{"formula": "Nb4InSiC2", "sg": "P-6m2", "case": "neutral Nb-on-In antisite, 32-atom cell, from the pure elements", "xc": "optB88-vdW", "remark": "doubtful: it includes the strain energy of another functional's geometry", "formation energy [eV]": 0.7}
{"formula": "Ag2GaAl6", "sg": "C2/m", "case": "(100) facet, film 12.7 angstroms in thickness", "xc": "r2SCAN-L", "density of states within about 0.2 eV of the Fermi level [states/eV per atom]": 0.442}
{"formula": "Ti3MnFe2", "sg": "P4/mmm", "case": "neutral vacancy on the titanium sublattice (V_Ti) (next to 8 Fe), cell size N_atoms = 24", "xc": "GGA-PBEsol", "remark": "doubtful", "net spin moment of the cell [μB]": 4.751}
{"formula": "Nb5Al", "sg": "Cmmm", "case": "(010) facet, film 20.4 angstroms in thickness", "xc": "r²SCAN", "work function [eV]": 4.8}
{"formula": "LaCuW2O8", "sg": "P-1", "case": "phosphorus-on-oxygen substitution (P_O) (site 7 of 8), 1 of 16 replaced", "xc": "HSE", "computed widest gap near the Fermi level [eV]": 1.627, "computed gap between filled and empty levels [eV]": 1.627, "net spin moment of the cell [μB]": 1, "largest spin moment on one atom [μB]": 0.408}
{"formula": "ScAgSe2", "sg": "P2_12_12_1", "case": "(001) facet, film 13.1 angstroms in thickness", "xc": "HSE", "ionization potential [eV]": 6.4}
{"formula": "Al5InPAs5", "sg": "R3", "xc": "HSE", "computed band gap [eV]": 2.3}
{"formula": "GaAl3N4", "sg": "P-4m2", "case": "mercury-on-aluminum substitution (Hg_Al) (site 2 of 2), 1 of 24 replaced", "xc": "GGA-PBEsol", "substitution energy [eV]": 6.8}
{"formula": "ZnSnSb2", "sg": "I-42d", "case": "Nb substituting for Sn, 1 in 8", "xc": "HISS", "remark": "doubtful", "computed widest gap near the Fermi level [eV]": 0.794, "computed gap between filled and empty levels [eV]": 0.794, "lab value": "undoped ZnSnSb2 (I-42d): band gap = 0.4 eV"}
{"formula": "Nb5Pd4As4", "case": "slab model of the (110) surface, ca. 7 Å thick, outermost palladium exchanged for nickel", "xc": "HSE", "work function [eV]": 4.2}
{"formula": "CoPt4Ni4", "sg": "I4/mmm", "case": "(100) surface, 15.8 Å film", "xc": "GGA-PBEsol", "density of states within about 0.2 eV of the Fermi level [states/eV per atom]": 1.506, "spin polarisation near the Fermi level [%]": -61.11, "largest spin moment on one atom [μB]": 2.019}
{"formula": "Sb4Te3", "sg": "R-3m", "case": "phosphorus-on-antimony substitution (P_Sb) (site 2 of 4), 1 of 32 replaced", "xc": "TM", "remark": "doubtful: it includes the strain energy of another functional's geometry", "substitution energy [eV]": 0.8}
{"formula": "Hf2VC3", "sg": "I4/mmm", "case": "(001) surface, 13.3 Å film", "xc": "GGA-PBEsol", "surface energy [J/m²]": 1.8}
{"formula": "TlCoB2O6", "sg": "R-3", "case": "neutral vacancy on the oxygen sublattice (V_O), 30-atom cell, chemical potentials of the pure elements", "xc": "HSE", "remark": "doubtful: it includes the strain energy of another functional's geometry", "formation energy [eV]": 2.5}
{"formula": "Fe2PtNiN", "sg": "P4/mmm", "case": "Ru substituting for Fe, 1 in 12", "xc": "BEEF-vdW", "density of states within about 0.4 eV of the Fermi level [states/eV per atom]": 0.899, "spin polarisation near the Fermi level [%]": -50.67, "net spin moment of the cell [μB]": 35.56, "largest spin moment on one atom [μB]": 2.700}
{"formula": "Na3VBr6", "sg": "C2", "case": "(100) surface, 6.7 Å film", "xc": "GGA-PBEsol", "remark": "doubtful: the cells may differ in a second way, such as a distortion that only some of them made, so their differences needn't come from the stated change", "ionization potential [eV]": 5.1}
{"formula": "Sr2Ru3O8", "sg": "C2/m", "case": "neutral vacancy on the ruthenium sublattice (V_Ru) (site 2 of 2), 26-atom cell, chemical potentials of the pure elements", "xc": "r²SCAN", "remark": "doubtful", "formation energy [eV]": 1.8}
{"formula": "Cd5ZnS2Se4", "sg": "Cm", "xc": "revM06", "computed widest gap near the Fermi level [eV]": 3.362, "computed gap between filled and empty levels [eV]": 3.362}
{"formula": "TiMnSb", "sg": "P6_3/mmc", "case": "(11-20) facet, film 4.5 angstroms in thickness", "xc": "PET-OMat-S (machine-learned potential)", "surface energy [J/m²]": 0.8}
{"formula": "BaMg6Zn4", "sg": "P-6m2", "case": "neutral Ba interstitial, 33-atom cell", "xc": "HSE", "density of states within about 0.4 eV of the Fermi level [states/eV per atom]": 0.337}
{"formula": "Y9AgPd5Cu3", "sg": "Cm", "case": "near pair", "xc": "HSE", "density of states within about 0.4 eV of the Fermi level [states/eV per atom]": 0.552}
{"formula": "HMnNiO3", "sg": "Cmc21", "case": "Au substituting for Mn, 1 in 4", "xc": "r2SCAN+rVV10", "computed widest gap near the Fermi level [eV]": 1.322, "computed gap between filled and empty levels [eV]": 1.322}
{"formula": "La4Te3S", "sg": "R-3m", "case": "(11-20) facet, film 6.5 angstroms in thickness", "xc": "r2SCAN+rVV10", "work function [eV]": 2.6}
{"formula": "Ti3FeN", "sg": "Cmcm", "xc": "LDA", "remark": "doubtful: it includes the strain energy of another functional's geometry", "formation energy [eV per atom]": -1.1}
{"formula": "In3AlN3P", "sg": "P3m1", "xc": "LDA", "density of states within about 0.4 eV of the Fermi level [states/eV per atom]": 0.090}
{"formula": "Sr2Pt4Al3Si", "sg": "C222", "case": "neutral vacancy on the platinum sublattice (V_Pt) (site 3 of 3), 30-atom cell, chemical potentials of the pure elements", "xc": "GGA-PBEsol", "formation energy [eV]": 3.0}
{"formula": "WMo4Si3", "sg": "I4/mcm", "case": "(101) surface, 10.9 Å film", "xc": "GGA-PBEsol", "work function [eV]": 4.6}
{"formula": "Rh3Cu3S8", "sg": "R-3m", "case": "neutral vacancy on the sulfur sublattice (V_S) (next to 2 Cu and 2 Rh), 28-atom cell, chemical potentials of the pure elements", "xc": "r²SCAN", "formation energy [eV]": 1.4}
{"formula": "Sn3ZnO4", "sg": "Amm2", "case": "2D form, 3 monolayers", "xc": "HSE06+D3", "cleavage energy [J/m²]": 0.4}
{"formula": "BeCdHgS3", "sg": "P3m1", "xc": "LDA", "mean electron effective mass [electron masses]": 0.11}
{"formula": "Tl4ZrSe4", "sg": "C2/m", "xc": "r2SCAN+rVV10", "formation energy [eV per atom]": -0.9}
{"formula": "Zr2TiGeO8", "sg": "Imm2", "case": "(100) facet, film 9.9 angstroms in thickness", "xc": "SevenNet-0 (machine-learned potential)", "surface energy [J/m²]": 0.8}